DFT results

At the optB88-vdW level, substitutional Ta on the Nb site (TaNb) in WNbSe2Te2 [P3m1, No. 156] (substituted fraction x = 1/4) shows a density of states within about 0.4 eV of the Fermi level of 0.436 states/eV per atom. According to EAM (force field), the W4Mo3(110) surface [I4/mmm, No. 139] (6.7-Å-thick slab) has a surface energy of 2.41 J/m². At the DFT (PBEsol) level, Ag2ZnO4 [I41/amd, No. 141] shows a lattice constant a of 5.789 Å and a lattice constant c of 10.88 Å. According to DFT (PBEsol), SnO2 [P3121, No. 152] has a volume of 16.5 Å³ per atom. In the lab, SnO2 (P42/mnm) shows a volume of 11.91 Å³/atom (diffraction). According to DFT (PBEsol), the (0001) surface of BaPb3 [R-3m] (22.9 Å film) has a mean distance to the nearest neighbour of 3.357 Å, a distance between the film's outermost nuclei of 19.71 Å and a shortest distance between two atoms of 3.200 Å. At the DFT (r2SCAN) level, substitutional Ga on the Si site (GaSi) in CaGeSi [Cm, No. 8] (substituted fraction x = 1/12) shows a density of states within about 0.4 eV of the Fermi level of 0.111 states/eV per atom. According to RPBE, the YTaSi2(010) surface [Pmc21, No. 26] (10.6-Å-thick slab) (remark: doubtful: it includes the strain energy of another functional's geometry) has a surface energy of 1.29 J/m². At the DFT (PBEsol) level, substitutional Nb on the Ta site (NbTa) in TaFe2 [Fd-3m, No. 227] (substituted fraction x = 1/8) shows a density of states within about 0.4 eV of the Fermi level of 1.252 states/eV per atom, a spin polarisation near the Fermi level of -11.44 %, a net spin moment of the cell of 18.82 μB and a largest spin moment on one atom of 1.324 μB. According to revPBE+D3(BJ), a nanosheet of BiSbSeTe2 [R3m, No. 160] (1-layer) (remark: doubtful) has an ionization energy of 4.98 eV. At the DFT (PBEsol) level, ZrTiN2 [R-3m, No. 166] shows a lattice constant a of 3.109 Å, a lattice constant c of 15.15 Å, a density of 6.563 g/cm³, a mean distance to the nearest neighbour of 2.171 Å and a shortest distance between two atoms of 2.146 Å. According to SCAN, a neutral Al self-interstitial (Al_i) in LaYAl6 [P-6m2, No. 187] (supercell size: 48 atoms) has a density of states within about 0.4 eV of the Fermi level of 0.286 states/eV per atom. According to optB88-vdW, substitutional Cl on the S site (ClS) (site 2 of 2) in Hf2SSeTe2 [Cm, No. 8] (substituted fraction x = 1/4) (remark: doubtful: it includes the strain energy of another functional's geometry) has a substitution energy of 0.31 eV.